DSH predicts that CaF6Sn [C2/m, no. 12] has a calculated smallest direct gap of 12.96 eV.
TASK predicts that Ag2GaInSe2Te2 [C2, no. 5] ((001) plane strained biaxially by +3%) has a calculated smallest direct gap of 1.030 eV.
evGW0@r2SCAN gives 4H-GaSe (+2% [11-20] uniaxial strain) a calculated smallest direct gap of 2.010 eV. Experimentally, GaSe (P63mc) has a band gap of 2.3 eV (film, 3 layers, 77 K, scanning tunnelling spectroscopy).
CAM-B3LYP predicts that Sc2YGaN4 [R3m] has a calculated smallest direct gap of 5.919 eV.